Q: What does r²SCAN+rVV10 give for CdBr [I4/mmm]?
A: The formation energy is -0.66 eV per atom.

Task: estimate the VASP (PBEsol) result for ZnTe:Sb,S ([Sb] = 10^17 cm⁻³, [S] = 10^17.5 cm⁻³) grown at 900 °C with anion share 0.1.
Answer: log10 of the holes per cm³ 18.01, log10 of the compensating charge per cm³ 13.99 and supersaturation -0.730 eV

Task: estimate the PBE result for LiReIr2 [P-6m2].
Answer: volume 14.4 Å³ per atom

Task: estimate the r2SCAN result for thallium substituting for lead (Tl<sub>Pb</sub>) in Pb<sub>3</sub>Ta<sub>2</sub>Nb<sub>2</sub>O<sub>13</sub> [Cm].
Answer: room-temperature width of the acceptor's emission band 0.52 eV and defect's Huang-Rhys factor 14.1

Task: estimate the PET-MAD result for MgCu(110) surface [Pm-3m].
Answer: transition-state energy for splitting NH3 by a learned potential, which relaxed the structures 0.55 eV, adsorption energy of whole NH3 by a learned potential, which relaxed the structures -0.74 eV and energy of NH3's fragments side by side by a learned potential, which relaxed the structures -1.19 eV

Task: estimate the r²SCAN+rVV10 result for SrMo<sub>2</sub>N<sub>3</sub> [C2/m].
Answer: volume 12.5 Å³ per atom

Q: What does r²SCAN+rVV10 give for ThN<sub>2</sub>H<sub>2</sub>(110) surface [P2<sub>1</sub>/c]?
A: The surface energy is 0.77 J/m².

Q: What does QSGW with the vertex give for h-BN?
A: The band gap by QSGW with the vertex is 6.81 eV and the least direct gap by QSGW with the vertex is 7.32 eV.
Experiment gives BN (P63/mmc) a band gap of 6.4 eV (hexagonal, approximate). Experiment gives BN (hexagonal layered, P63/mmc) a smallest direct gap of 6.36 eV (film, 300 K, photocurrent excitation spectroscopy).

Q: What does r2SCAN give for Sc<sub>3</sub>CoC<sub>4</sub>(001) surface [Immm] (spin polarization neglected)?
A: The surface energy is 1.99 J/m².

Task: estimate the HSE (25% exact exchange in Si, 33% in Ge) result for Ga-doped GeSi (10% Si, [Ga] = 10^20.47 cm⁻³) grown at 900 °C.
Answer: acceptor level 0.0140 eV

Task: estimate the r²SCAN+rVV10 result for BaInGaTe<sub>4</sub> [P4/nbm].
Answer: theoretical band gap 0.94 eV

Q: What does our DFT code (PBEsol) give for GaN: GaN with 1 Mg, 2 O and 1 H added, and 1 N removed, in charge state −2, structure 00b14b?
A: The energy from the start is -1.12 eV.

Task: estimate the VASP (PBEsol with hybrid band edges) result for Ga<sub>2</sub>O<sub>3</sub> doped to 10^16.7 cm⁻³ with magnesium, grown at 800 °C in 10^−2 bar of hydrogen with the anion chemical potential a fraction 1 of the way from the anion-poor to the anion-rich limit, and subsequently annealed at 700 °C (remark: hydrogen from H2 or its compound with the anion, whichever gives it the lower chemical potential).
Answer: acceptor level 1.14 eV

Task: estimate the DFT code (PBE) result for NbC on nitride planes Al·Al·Al·Al·Al·Al·Al·Al·Al·Al·Ga·Ga on GaN at −2% strain, In in channel plane 3 (remark: planes in order from the GaN).
Answer: sheet density 17.7 10¹²/cm², mean barrier height 2.13 eV, least buckling of a nitride plane 0.61 Å, depth of the electron gas 5.96 Å and subband splitting 1.12 eV

Q: What does r²SCAN+rVV10 give for KSnCl3 [Pnma]?
A: The formation energy is -1.67 eV per atom.

Q: What does PET-OMat corrected by r²SCAN+rVV10, by classical dynamics give for NaDyCl<sub>4</sub> [P2/c] (element: Na, temperature: 600, vacancies: 2) (remark: an upper limit)?
A: The log10 of Na's tracer diffusion coefficient (or its upper limit) at 600 K with 2% of its sites empty, in dynamics under a potential corrected by DFT is -7.62 cm²/s and the log ionic conductivity of Na (or its upper limit) at 600 K with 2% of its sites empty is -3.18 log₁₀ of S/cm.

Q: What does our DFT code (PBEsol) give for Si: the Si(001) surface with 1 N, 1 O and 1 Si added, structure 6b627e?
A: The energy from the start is 0.39 eV.

Task: estimate the r2SCAN result for LuZrF7 [P-1].
Answer: density 5.15 g/cm³ and cohesive energy 5.96 eV/atom

Q: What does r2SCAN give for La<sub>2</sub>NSe(10-17) surface [R-3m]?
A: The work function is 2.30 eV.

Task: estimate the DFT code (PBE) result for the Ru(0001) surface under −2% strain at 200 °C.
Answer: d-band centre -1.54 eV, lowest exchange energy with the second layer 0.00 eV, CO adsorption energy -1.83 eV and CO coverage 0.74 ML

Task: estimate the PBE result for La<sub>3</sub>Tl<sub>5</sub>(110) surface [Cmcm].
Answer: work function 3.38 eV

Task: estimate the r²SCAN+rVV10 result for La<sub>4</sub>C<sub>2</sub>Br<sub>5</sub> [Immm].
Answer: density 5.43 g/cm³, energy above competing phases -20 meV/atom, cohesive energy 5.31 eV/atom and states at Fermi level 0.18 per eV per atom

Q: What does a learned potential, on a structure that the potential relaxed and DFT didn't give for Ir<sub>3</sub>Ga [P6<sub>3</sub>/mmc]?
A: The volume by a learned potential, on a structure that it relaxed and DFT didn't is 14.10 Å³ per atom, the formation energy by a learned potential, on a structure that it relaxed and DFT didn't is -0.091 eV per atom and the energy above rivals by a learned potential, on a structure that it relaxed and DFT didn't is 146 meV per atom.

Task: estimate the r²SCAN+rVV10 result for Sn<sub>4</sub>As<sub>3</sub>(10-17) surface [R-3m].
Answer: surface energy 0.54 J/m²